formula  symmetry  functional  bulk elastic modulus [GPa]  lab value
orthorhombic OsRuTe₄  P2₁2₁2  r2SCAN+rVV10  127  -
LiFeO2  C2/m  r²SCAN  127  LiFeO2 (disordered rock salt, Fm-3m): bulk modulus 152.8 GPa (300 K, synchrotron powder XRD)
triclinic OsHf₇O₁₆  P1  r²SCAN  242  -
monoclinic Al₅NiO₉  Cc  r2SCAN+U  247  -
KSr3Cu3Si5  P3m1  r2SCAN+rVV10  54  -
trigonal Tm₂O₂S (thulium oxysulfide)  P3̄m1  r2SCAN+rVV10  142  -
hexagonal Cu₃Li  P6₃/mmc  GGA-PBEsol  111  -
KCo4P3  P4/mmm  r²SCAN  83  -